{"compound": "Cd2Zn2S3Se", "space_group": "Pm", "method": "PBE", "cell volume per atom [Å^3/atom]": 23.9}
{"compound": "calcium iodide (CaI2)", "space_group": "Pnnm", "system": "uniaxial [010] strain of -0.8%", "method": "r2SCAN", "cell volume per atom [Å^3/atom]": 41.7}
{"compound": "cesium sodium lanthanum chloride (Cs2NaLaCl6)", "space_group": "P4/mmm", "system": "under 4 GPa", "method": "r2SCAN", "cell volume per atom [Å^3/atom]": 29.3}
{"compound": "Sn5C4Ge", "space_group": "P3m1", "method": "PET-OMAD-S (machine-learned potential)", "remark": "doubtful: it relaxed to a cell whose proportions differ from the given one's by over 8%", "cell volume per atom [Å^3/atom]": 17.9}
{"compound": "AuAgIn6", "space_group": "R-3m", "method": "PBE", "cell volume per atom [Å^3/atom]": 26.1}
{"compound": "TiFePb", "space_group": "P-62m", "system": "under 2 GPa", "method": "PBEsol", "cell volume per atom [Å^3/atom]": 16.8}
{"compound": "Ir2NiCuAl8", "space_group": "C222", "method": "PBE", "cell volume per atom [Å^3/atom]": 15.3}
{"compound": "BST50 (BaSrTi2O6)", "space_group": "Cm", "method": "WC", "cell volume per atom [Å^3/atom]": 12.2}
{"compound": "FeCo4Ni3", "space_group": "P3m1", "method": "PBEsol", "cell volume per atom [Å^3/atom]": 10.4}
{"compound": "lithium sulfide (Li2S)", "space_group": "Pn-3m", "experiment": "Li2S (Fm-3m): volume 15.62 Å³/atom (diffraction)", "method": "PBEsol", "cell volume per atom [Å^3/atom]": 23.4}
{"compound": "rock-salt indium nitride", "space_group": "Fm-3m", "system": "(001)-plane biaxial strain: +0.75%", "experiment": "unstrained InN (P63mc): volume 15.39 Å³/atom (diffraction)", "method": "GFN1-xTB (tight binding)", "cell volume per atom [Å^3/atom]": 14.5}
{"compound": "Rb6OBr4", "space_group": "R-3c", "experiment": "volume 36.95 Å³/atom (diffraction)", "method": "PET-MAD-S 1.6 (machine-learned potential)", "cell volume per atom [Å^3/atom]": 37.4}
{"compound": "Ag3Cu3Sn2", "space_group": "Pmm2", "system": "-0.75% biaxial strain in the (100) plane", "method": "LDA", "cell volume per atom [Å^3/atom]": 15.5}
{"compound": "Cd3Zn3STe5", "space_group": "Cm", "method": "PBEsol", "cell volume per atom [Å^3/atom]": 29.2}
{"compound": "InLiO", "space_group": "P4/mmm", "method": "SevenNet-0 (machine-learned potential)", "cell volume per atom [Å^3/atom]": 13.9}
{"compound": "GeSiO4", "space_group": "I-4m2", "method": "PBE", "cell volume per atom [Å^3/atom]": 9.9}
{"compound": "Hf2FeCo3", "space_group": "P63/mmc", "method": "PBE", "cell volume per atom [Å^3/atom]": 13.7}
{"compound": "NiAs-type magnesium selenide", "space_group": "P63/mmc", "method": "WC", "cell volume per atom [Å^3/atom]": 20.4}
{"compound": "gallium arsenide (GaAs)", "space_group": "R-3m", "experiment": "GaAs (F-43m): volume 22.59 Å³/atom (diffraction)", "method": "r2SCAN", "cell volume per atom [Å^3/atom]": 23.1}
{"compound": "MoFeCo2P2", "space_group": "P-62m", "system": "uniaxial [0001] strain of +2%", "method": "SevenNet-0 (machine-learned potential)", "cell volume per atom [Å^3/atom]": 11.7}
{"compound": "magnesium metagermanate (MgGeO3)", "space_group": "I4/mcm", "system": "under 2.5 GPa", "experiment": "MgGeO3 (C2/c) at ambient pressure: volume 10.88 Å³/atom (293 K, diffraction)", "method": "PBE", "cell volume per atom [Å^3/atom]": 9.8}
{"compound": "Ti3Pd3GeSi2", "space_group": "P-62m", "system": "-3.6% biaxial strain in the (0001) plane", "method": "PBE", "cell volume per atom [Å^3/atom]": 14.8}
{"compound": "zirconium diselenide (ZrSe2)", "space_group": "Pbcn", "method": "SevenNet-0 (machine-learned potential)", "cell volume per atom [Å^3/atom]": 26.2}
{"compound": "Al3PAs2", "space_group": "P3m1", "system": "(0001)-plane biaxial strain: -1.2%", "method": "GFN1-xTB (tight binding)", "cell volume per atom [Å^3/atom]": 21.2}
{"compound": "NbWS4", "space_group": "P-6m2", "method": "GFN1-xTB (tight binding)", "cell volume per atom [Å^3/atom]": 16.8}
{"compound": "hcp Mg", "space_group": "P63/mmc", "system": "at 2 GPa", "experiment": "Mg (P63/mmc) at ambient pressure: volume 23.24 Å³/atom (diffraction)", "method": "MEAM (force field)", "cell volume per atom [Å^3/atom]": 22.1}
{"compound": "Pt2Ge3", "space_group": "Pnma", "system": "uniaxial [001] strain of +1.6%", "method": "PET-OMAD-S (machine-learned potential)", "cell volume per atom [Å^3/atom]": 17.3}
{"compound": "NaSr2SiI", "space_group": "P4mm", "method": "r2SCAN", "cell volume per atom [Å^3/atom]": 43.5}
{"compound": "CdHgSeTe", "space_group": "Pmm2", "system": "(001)-plane biaxial strain: -2%", "method": "Stillinger-Weber (force field)", "cell volume per atom [Å^3/atom]": 30.2}
{"compound": "TiPt2S6", "space_group": "P-3m1", "method": "PBE+D3(BJ)", "cell volume per atom [Å^3/atom]": 17.9}
{"compound": "Ga2CO", "space_group": "P3m1", "method": "LDA", "cell volume per atom [Å^3/atom]": 12.0}
{"compound": "Sn5Si3C4", "space_group": "Pm", "method": "PET-OMat-S (machine-learned potential)", "cell volume per atom [Å^3/atom]": 18.8}